Crystal & Space group & Case & Method & Volume [Å³ per atom] & experiment \\
\hline
HfS₃TeW & P3m1, No. 156 & - & r2SCAN+D3(BJ) & 21.8 & - \\
intermetallic TiCo₂Al & P4/mmm, No. 123 & under uniaxial strain of -1.5% in the [001] direction & SevenNet-0 (machine-learned potential) & 12.3 & - \\
GeO₃Sn & Pm3̄m, No. 221 & - & LDA & 12.4 & - \\
intermetallic MnFeNi & Cm, No. 8 & - & PBE & 11.0 & - \\
palladium bismuth aluminum iodide Pd₃Bi₂AlI₂ & I4̄m2, No. 119 & at 4.5 GPa & r2SCAN+rVV10 & 23.2 & - \\
intermetallic TaW & Cmmm, No. 65 & - & MS2 & 16.4 & - \\
GeO₇Sc₂Si & Cm, No. 8 & at 4 GPa & PBE & 12.0 & - \\
intermetallic Cu₂NiSn & F4̄3m, No. 216 & - & PBE & 14.1 & Cu2NiSn (Fm-3m): volume 13.26 Å³/atom (diffraction) \\